Computed values

Task: estimate the rev-vdW-DF2 result for Se2O in No. 5 (remark: doubtful).
Answer: lattice constant a 6.512 Å, lattice constant b 3.988 Å, mean distance to the nearest neighbour 1.918 Å and mean distance from O to its 2 nearest neighbours 1.918 Å

Q: What does r²SCAN+D3(BJ) give for Hf2S2SeTe in No. 1?
A: The lattice constant a is 3.725 Å, the lattice constant b is 6.464 Å and the lattice constant c is 13.17 Å.

Task: estimate the PBEsol result for a (110) film of Zr4NbPd3 (about 7 Å thick).
Answer: lattice constant a 4.813 Å, lattice constant b 12.69 Å, mean distance to the nearest neighbour 2.783 Å and height between the outermost atoms 4.837 Å

Q: What does PBEsol give for Ca4PbO5 in I4?
A: The lattice constant a is 7.691 Å, the lattice constant c is 4.879 Å, the density is 5.150 g/cm³, the mean distance to the nearest neighbour is 2.339 Å and the mean distance from Pb to its 6 nearest neighbours is 2.525 Å.

Q: What does r²SCAN+D3(BJ) give for gallium(II) selenide in No. 12?
A: The lattice constant a is 16.58 Å, the lattice constant b is 3.757 Å, the lattice constant c is 9.806 Å, the density is 5.015 g/cm³, the mean distance to the nearest neighbour is 2.436 Å and the β of the conventional cell is 104.7 °.
In the lab, GaSe (phase not stated) shows a density of 5040 kg/m³.

Task: estimate the r2SCAN result for a Na-on-Sr substitution in SrZrPI in No. 160 (1 in 7).
Answer: lattice constant a 4.071 Å, lattice constant c 22.87 Å, mean distance from the doped site to its 3 nearest neighbours 2.852 Å and change in volume per atom -0.958 %

Task: estimate the HSE06 result for MgZn2Se2Te in No. 8.
Answer: lattice constant a 13.87 Å, lattice constant b 4.198 Å, lattice constant c 5.930 Å, density 4.680 g/cm³, mean distance to the nearest neighbour 2.516 Å and β of the conventional cell 115.1 °

Q: What does r2SCAN give for a Cu-on-Si substitution in akimotoite (magnesium metasilicate) (1 in 8)?
A: The lattice constant a is 4.762 Å, the lattice constant c is 13.57 Å, the mean distance from the doped site to its 6 nearest neighbours is 1.919 Å and the change in volume per atom is 1.409 %.

Q: What does r2SCAN give for La2Ni2Zn in No. 71?
A: The lattice constant a is 4.402 Å, the lattice constant b is 5.480 Å, the lattice constant c is 8.430 Å, the density is 7.522 g/cm³, the mean distance to the nearest neighbour is 2.710 Å and the shortest distance between two atoms is 2.587 Å.
When La2Ni2Zn (Immm) is measured, a = 4.381, b = 5.459, c = 8.605 Å (single crystal, single-crystal diffraction, on the paper's own axes).

Q: What does r2SCAN give for a Mg-on-Ga substitution in In2GaP2As in No. 119 (1 in 5)?
A: The lattice constant a is 4.133 Å, the lattice constant c is 17.52 Å, the mean distance from the doped site to its 4 nearest neighbours is 2.557 Å and the change in volume per atom is 1.087 %.

Q: What does PBEsol give for a B-on-N substitution (next to 6 W) in W2MoN3 in No. 187 (1 in 12)?
A: The lattice constant a is 2.861 Å, the lattice constant c is 8.543 Å, the mean distance from the doped site to its 6 nearest neighbours is 2.191 Å and the change in volume per atom is 0.593 %.

Task: estimate the r2SCAN result for MgZr3N in No. 221.
Answer: lattice constant a 4.518 Å

Task: estimate the r2SCAN result for a Bi-on-Te substitution in Be2SeTe in No. 122 (1 in 16).
Answer: lattice constant a 5.431 Å, lattice constant c 10.77 Å, mean distance from the doped site to its 4 nearest neighbours 2.500 Å and change in volume per atom 0.328 %

Q: What does r2SCAN give for an In-on-Mn substitution in K2MnCl4Br2 in No. 139 (1 in 4)?
A: The lattice constant a is 7.104 Å, the lattice constant c is 9.842 Å, the mean distance from the doped site to its 6 nearest neighbours is 2.564 Å and the change in volume per atom is 1.890 %.

Q: What does r2SCAN give for K2Hg2AsSb in No. 156?
A: The lattice constant a is 4.712 Å, the lattice constant c is 10.08 Å, the density is 5.792 g/cm³, the mean distance to the nearest neighbour is 3.024 Å and the shortest distance between two atoms is 2.720 Å.

Q: What does r2SCAN give for Cd substituting for In (site 1 of 2) in InGaN2 in Cc (1 in 12)?
A: The lattice constant a is 6.771 Å, the lattice constant b is 11.60 Å, the lattice constant c is 5.442 Å, the mean distance from the doped site to its 4 nearest neighbours is 2.224 Å and the change in volume per atom is 0.140 %.